Calculated properties

Q: What does r2SCAN give for HfZrC (P3m1) (remark: without LO-TO splitting)?
A: The highest Γ-point phonon frequency is 554 1/cm.

Task: estimate the DSH result for Pb₂BO₃Br (P321).
Answer: calculated E_g^dir 5.343 eV
In experiments on it, the band gap is 3.33 eV (UV absorption edge).